DFT results

hybrid DFT (HSE06) predicts that anatase TiO$_{2}$ ((100) in-plane biaxial strain of -1%) has a calculated minimum direct energy gap of 3.975 eV. In the lab, unstrained TiO2 (anatase, I41/amd) shows a smallest direct gap of 3.98 eV (experiment quoted from earlier work).